## La3MoO6 (lanthanum molybdenum oxide) [P-1]
r2SCAN results
volume: 16.8 Å³/atom

## Ti4In3B2 (titanium indium boride) [C2/m]
r2SCAN results
formation energy: -0.52 eV/atom

## intermetallic La3Rh2Pt [R-3c]
r2SCAN results
formation energy: -0.96 eV/atom

## CuGaCrO4 [C2/c]
r2SCAN+U results
largest atomic moment: 2.41 μB
magnetisation: 0.33 T
lead of parallel spins over the best other order: -66 meV per magnetic atom

## rock-salt ThC [Fm-3m]
r2SCAN results
bulk modulus: 139 GPa
expt.: bulk modulus = 109 GPa

## intermetallic SrCa3Fe4Sn12 [Pm-3n]
r2SCAN results
formation energy: -0.20 eV/atom

## La2Be2ZrO7 (lanthanum beryllium zirconium oxide) [P-421m]
r2SCAN results
volume: 13.0 Å³/atom

## PdHf2O6 (palladium hafnium oxide) [C2/c]
r2SCAN results
density: 8.54 g/cm³
energy above competing phases: 75 meV/atom
cohesive energy: 6.37 eV/atom

## Mn3In5O12 (manganese indium oxide) [P-6m2]
r2SCAN results
bulk modulus: 184 GPa

## TaAs [I41md]
r2SCAN results
net magnetic moment: 0.00 μB/atom

## intermetallic Sc8CrCo15 [R-3m]
r2SCAN results
formation energy: -0.24 eV/atom

## intermetallic VFe [Pm-3m]
r2SCAN results
largest atomic moment: 2.47 μB
magnetisation: 0.38 T
size of the spin polarisation at Fermi level: 33 %
expt.: ordered moment = 0.9 μB (for Fe, ordered alloy, sublattice average, slight atomic disorder, neutron diffraction), saturation moment per atom = 0.41 μB (saturation magnetisation)

## MgMnScO4 [P2/m]
r2SCAN+U results
formation energy: -2.96 eV/atom

## Zr(CO3)2 [P42/nmc]
r2SCAN+rVV10 results
volume: 12.6 Å³/atom

## CuZr2N3 [R3m]
r2SCAN results
volume: 12.2 Å³/atom

## MnSi2 (manganese silicide) [Cmce], double counting: fixed, bands: pbesol, kelvin: 600
PBEsol+DMFT at 600 K with a fixed double counting results
magnetic ions' share of the states at the poorer edge of the gap by DMFT, taken as 0 if there is no gap or a wide band sets it: 0.00 %
mean lasting moment of the Mn atoms by DMFT: 0.95 μB

## Ti3Mo2N5 [R-3m]
r2SCAN results
density: 6.96 g/cm³
cohesive energy: 6.17 eV/atom
states at Fermi level: 0.503 per eV per atom

## W2RuC (tungsten ruthenium carbide) [P-6m2]
r2SCAN results
volume: 12.7 Å³/atom

## Ca3LaAlAs4 (calcium lanthanum aluminum arsenide) [Pbam]
r2SCAN results
formation energy: -1.36 eV/atom

## PbMnO3 (lead manganese oxide) [Fd-3m]
r2SCAN+U+rVV10 results
computed band gap: 0.00 eV

## BiCuNi2O6 (bismuth copper nickel oxide) [R-3]
r2SCAN+U+rVV10 results
density: 7.54 g/cm³
energy above competing phases: 33 meV/atom

## (10-11) intermetallic ZrTi3Mn6Co2 surface [P3m1]
r2SCAN results
surface energy: 2.14 J/m2

## Ti2TcO6 (titanium technetium oxide) [Pm]
r2SCAN results
largest atomic moment: 1.54 μB
magnetisation: 0.00 T

## YMnC [Pnma]
PBEsol results
volume: 14.9 Å³/atom

## TiTaFe4Sn2 [P4/mmm]
r2SCAN results
formation energy: -0.07 eV/atom

## MgCdGe2P4 [I-4], carriers: electrons
HSE06 with spin-orbit coupling where it matters, at 300 K results
density-of-states mass of the electrons in HSE06: 0.70 mₑ

## Bi2Be3Cl12 [Amm2]
rev-vdW-DF2 results
computed band gap: 2.16 eV

## (110) RbPO3 surface [Immm]
r2SCAN results
surface energy: 0.09 J/m2

## Ba3Mn2As2Te2 [I4/mmm]
PBEsol with ACBN0's U's results
mean U of the most electronegative anion's p shell by ACBN0: 1.6 eV

## VCoB8 [P21212]
r2SCAN results
shear modulus: 192 GPa
Young's modulus: 463 GPa

## CrCl2 (chromium chloride) [Pnnm]
r2SCAN+rVV10 results
net magnetic moment: 0.00 μB/atom

## InGaS3 [Cmc21], gap: G0W0, wavelength: 589, thickness: 500
r2SCAN with independent particles and G0W0's gap, where absorption reaches 1 per μm results
remark: by direct transitions alone, 0.20 eV above the indirect gap
photon energy at which absorption reaches 1 per μm: 3.22 eV